DFT results

Q: What does r2SCAN meta-GGA give for ordered Ta$_{0.6}$Nb$_{0.4}$N (Amm2)?
A: The density of states within about 0.2 eV of the Fermi level is 0.036 states/eV per atom.

Q: What does DFT (PBE) give for ordered Hf$_{0.5}$Zr$_{0.5}$O$_{2}$ (P$\bar{4}$m2) (-1.6% [001] uniaxial strain)?
A: The energy relative to the unstrained cell is 2.715 meV/atom and the uniaxial stress, positive in tension is -4.475 GPa.

Task: estimate the AM05 result for CdMnS2 (Cm) (remark: doubtful).
Answer: hole mass (harmonic mean over directions) 1.155 m_e

Q: What does MACE-MPA-0+D3(BJ) (machine-learned potential) give for InGa3TeSe3 (P3m1) (+2.4% shear strain between [1-100] and [11-20])?
A: The energy relative to the unstrained cell is 1.176 meV/atom and the shear stress is 0.582 GPa.

Task: estimate the DFT (PBE) result for CdBe$_{4}$Au$_{3}$ (R3).
Answer: volume 13.5 Å³ per atom

Task: estimate the DFT-LDA result for MnFe$_{3}$ (Cmmm).
Answer: volume 9.7 Å³ per atom

Task: estimate the r2SCAN meta-GGA result for ordered NiGe$_{0.125}$Si$_{0.875}$ (Cm) ((001)-plane biaxial strain: -0.8%).
Answer: density of states within about 0.4 eV of the Fermi level 0.265 states/eV per atom and mean in-plane stress, positive in tension -2.263 GPa

Task: estimate the DFT (PBEsol) result for CaPbNb$_{2}$O$_{6}$ (P4/mmm).
Answer: density of states within about 0.2 eV of the Fermi level 0.330 states/eV per atom

Task: estimate the revPBE result for TaAl (P4/mmm) (remark: without LO-TO splitting).
Answer: top optical phonon 295 cm⁻¹

Task: estimate the GFN1-xTB (tight binding) result for 10H-SiC (P3m1) (-2.4% uniaxial strain along [0001]).
Answer: theoretical smallest direct gap 3.016 eV
Measurements on unstrained SiC (3C, F-43m) find a smallest direct gap of 5.8 eV (X5v-X1c critical point transition, assigned with band calculation, reflectivity).

Task: estimate the DFT (PBE) result for AgAlTe$_{2}$ (silver aluminum ditelluride) (P$\bar{4}$m2) (under 1 GPa pressure).
Answer: volume 30.7 Å³ per atom
In experiments on AgAlTe2 (I-42d) at ambient pressure, the volume is 29.31 Å³/atom (diffraction).

Q: What does r2SCANh give for Sr$_{2}$HfZrO$_{6}$ (Fm$\bar{3}$m)?
A: The theoretical band gap is 4.95 eV.

Task: estimate the DFT (PBEsol) result for SrSnO$_{3}$ (strontium tin oxide) (R$\bar{3}$).
Answer: volume 14.7 Å³ per atom
Measurements on SrSnO3 (Pnma) find a volume of 13.13 Å³/atom (diffraction).

Q: What does DFT (PBEsol) give for α-elemental iron?
A: The bulk modulus is 224 GPa.
As measured, Fe (Im-3m) has a bulk modulus of 172 GPa (polycrystal, 298 K).

Q: What does DFT (PBEsol) give for ZnSiN$_{2}$ (zinc silicon nitride) (P$\bar{6}$m2)?
A: The volume is 11.4 Å³ per atom.

Q: What does DFT (PBE) give for MgMnO$_{3}$ (Pm$\bar{3}$m) (remark: doubtful)?
A: The density of states within about 0.2 eV of the Fermi level is 0.169 states/eV per atom and the spin polarisation near the Fermi level is 94.25 %.